Simulation summary

According to r2SCAN+D3(BJ)-ATM, Sr₆AsN [No. 12] (-3% uniaxial strain along [100], other dimensions held) has an electronic density of states near the Fermi level (within about 0.2 eV) of 0.765 states/eV per atom, a ΔE vs. the undeformed cell of 5.679 meV/atom and a σ (uniaxial, tension positive) of -1.539 GPa.

According to evGW0@r2SCAN, Al₆Si₅ [No. 167] (on the lattice of Al6Ge5) has a theoretical minimum direct band gap of 1.073 eV.

According to PBEsol, YInAl₂N₄ [No. 82] (+4.5% biaxial strain in the (001) plane) has a cell volume per atom of 13 A^3/atom.

At the HSE06 level, YZrCu₂Al₂ [No. 187] shows a lowest Γ-point phonon frequency excluding acoustic modes (imaginary reported as negative) of 96.22 1/cm.

According to HSE12s, LaRuSn [No. 129] (remark: without LO-TO splitting) has a highest phonon wavenumber at q = 0 (without LO–TO splitting) of 212 1/cm.

At the r2SCAN level, anatase-type SnO2 [I41/amd] shows a crystallographic density Dx of 6.134 g/cm³, a mean NN distance of 2.055 Å, a length of lattice vector a of 3.999 Å, a lattice parameter c of 10.20 Å and a mean bond length between the Sn site and its 5 nearest neighbours of 2.059 Å. In experiments on SnO2 (cassiterite, P42/mnm), the density is 6.9 g/cm³ (average for mineral).

At the PET-OMAD-S (machine-learned potential) level, Ti₄AgAl₃ [No. 47] shows a cell volume per atom of 16 A^3/atom.

At the HSE06 level, In₂GeS [No. 166] shows a theoretical band-gap energy of 0.0 eV.

According to rev-vdW-DF2, body-centered cubic Li (-2.4% uniaxial strain along [001]) has a cell volume per atom of 20 A^3/atom. In the lab, unstrained Li (Im-3m) shows a volume of 21.61 Å³/atom (293 K, diffraction).

According to PBEsol, Nb₂RuMo [No. 12] has an intrinsic resistivity at 300 K of 11 μΩ cm.

At the MACE-MPA-0 (machine-learned potential) level, cubic Laves phase LaIr₂ shows an E_f of -0.7 eV per atom.

According to PBEsol, KBe₂BO₃F₂ [No. 155] has a cell volume per atom of 12 A^3/atom. Experimentally, KBe2BO3F2 (R32) has a volume of 11.78 Å³/atom (diffraction).

According to SCAN, Cu3TaS3Te [R3m] (+1.12% shear strain between [0001] and [1-100]) has a theoretical band-gap energy of 1.7 eV.

According to PBEsol, YSc₂In₂N₅ [No. 8] (+1.5% biaxial strain in the (001) plane) has a cell volume per atom of 13 A^3/atom.

At the rMGGAC level, MgCdGe2As4 [I-4] shows a conduction-band effective mass of 0.12 mₑ.

At the r2SCAN+D3(BJ)-ATM level, SrCaMo₂O₈ [No. 82] shows a theoretical band-gap energy of 4.0 eV.